compound	space group	case	method	remark	result	measured
InGaPAs	No. 160	-1% biaxial strain in the (0001) plane	PBE	-	strain normal to the (0001) plane 0.492 %	-
yavapaiite-type BaMoP2O8	-	-	PBE	doubtful	density of states within about 0.4 eV of the Fermi level 0.233 states/eV per atom; spin polarisation near the Fermi level 99.73 %	-
ordered Nb0.5Ta0.5	No. 65	-	PBE	-	volume 18.2 Å³ per atom	-
rock-salt lead telluride	-	+0.75% uniaxial strain along [111]	CHGNet 0.3.0 (machine-learned potential)	-	volume 35.5 Å³ per atom	unstrained PbTe (Fm-3m): volume = 33.73 Å³/atom (diffraction)